| Crystal | Space group | Theory | Volume [Å³ per atom] | lab value |
|---|---|---|---|---|
| wurtzite InP | P63mc | Vashishta (force field) | 25.8 | InP (F-43m): volume 25.41 Å³/atom (diffraction) |